{"formula": "orthorhombic PbAu₂P₂", "sg": "Cmcm", "case": "(001)-plane biaxial strain: -0.75%", "xc": "vdW-DF-cx", "volume [Å3/atom]": 21, "experiment": "unstrained PbAu2P2 (Cmcm): volume = 20.64 Å³/atom (diffraction)"}
{"formula": "monoclinic InAg", "sg": "Pm", "case": "(001)-plane biaxial strain: +0.8%", "xc": "r²SCAN", "volume [Å3/atom]": 21}
{"formula": "rhombohedral Sn₂Au₇Rb₄", "sg": "R3̄m", "xc": "PBEsol", "volume [Å3/atom]": 30, "experiment": "volume = 29.88 Å³/atom (diffraction)"}
{"formula": "rhombohedral Cd₅S₂SeTe₂", "sg": "R3m", "case": "(0001)-plane biaxial strain: -2%", "xc": "Stillinger-Weber (force field)", "volume [Å3/atom]": 28}
{"formula": "cubic Mg₂LiGe", "sg": "Fm3̄m", "xc": "PW91", "volume [Å3/atom]": 19}
{"formula": "hexagonal CoSb₆Te₂", "sg": "P6̄2m", "xc": "r²SCAN", "volume [Å3/atom]": 27}
{"formula": "ScNbSe2Te2", "sg": "P-6m2", "xc": "r2SCAN+D3(BJ)", "volume [Å3/atom]": 26}
{"formula": "hexagonal ZnTe (zinc telluride)", "sg": "P6₃mc", "case": "P63mc (form 1) before relaxation", "xc": "PBEsol", "volume [Å3/atom]": 28, "experiment": "ZnTe (F-43m): volume = 28.22 Å³/atom (diffraction)"}
{"formula": "CdZn3O4", "sg": "Amm2", "case": "-0.5% biaxial strain in the (001) plane", "xc": "PBE", "volume [Å3/atom]": 13}
{"formula": "Hf2ZrGeO8", "sg": "Cmmm", "xc": "PBEsol", "volume [Å3/atom]": 12}
{"formula": "orthorhombic MoWN₂", "sg": "Pmma", "xc": "PBEsol", "remark": "doubtful: the cells may differ in a second way, such as a distortion that only some of them made, so their differences needn't come from the stated change", "volume [Å3/atom]": 10}
{"formula": "orthorhombic SnHf₃O₈", "sg": "Cmmm", "xc": "PBEsol", "volume [Å3/atom]": 11}